PET-OMAD-S (machine-learned potential) gives CaIn2Bi2 in P63/mmc a volume of 34 Å³/atom. mBEEF gives Mg3HgSe4 in P-43m a volume of 27 Å³/atom. In experiments on TiN (Fm-3m), the volume is 9.51 Å³/atom (diffraction). optPBE-vdW gives TiN a volume of 10 Å³/atom. r2SCAN+D3(BJ)-ATM+SOC predicts that HfSe5 in Cmcm has a volume of 26 Å³/atom. In the lab, Po (Pm-3m) shows a volume of 37.43 Å³/atom (283 K, diffraction). r²SCAN gives Po in Pm-3m a volume of 37 Å³/atom. GGA-PBEsol gives KRb3Na2Ir2Br12 in Cm a volume of 33 Å³/atom. r²SCAN predicts that Hf6InPb in P-6m2 has a volume of 22 Å³/atom. r²SCAN gives NbMo2CrN2 in P4mm (remark: doubtful) a volume of 12 Å³/atom. GGA-PBEsol gives Hf3VAl2C2 in P3m1 a volume of 15 Å³/atom. r²SCAN gives CoAuIn3 in P3m1 a volume of 20 Å³/atom. SevenNet-0 (machine-learned potential) gives Rb2IrO2F4 in C2/m a volume of 17 Å³/atom. GGA-PBEsol gives MnNiFe6Co6 in Amm2 a volume of 11 Å³/atom. PET-OMat-S (machine-learned potential) predicts that Ti2In3 in P4/m has a volume of 20 Å³/atom. AM05 predicts that Na2BeGeSe4 in I-4 has a volume of 24 Å³/atom. GGA-PBEsol gives Au6Sn2BiSb3 in Amm2 a volume of 23 Å³/atom. GGA-PBEsol predicts that VPt2Pd6 in Fmmm has a volume of 14 Å³/atom. r2SCAN+D3(BJ)-ATM gives KLiO in Cmce a volume of 14 Å³/atom. r2SCAN+D3(BJ) predicts that MgVI4 in P2/m has a volume of 33 Å³/atom. In experiments on AuSn (P63/mmc), the volume is 22.35 Å³/atom (diffraction). PET-OMAD-S (machine-learned potential) gives AuSn in Pnma a volume of 21 Å³/atom. r²SCAN predicts that Si2CGe in Cm has a volume of 16 Å³/atom. r2SCAN+SOC predicts that Pt2GaSi in P21/m has a volume of 15 Å³/atom. r²SCAN gives Ti2PdPt in C2/m a volume of 15 Å³/atom. r²SCAN predicts that Ti3FeIr2 in P4/mmm has a volume of 14 Å³/atom. SevenNet-l3i5 (machine-learned potential) predicts that Nb2IrCo3 in R-3m has a volume of 14 Å³/atom.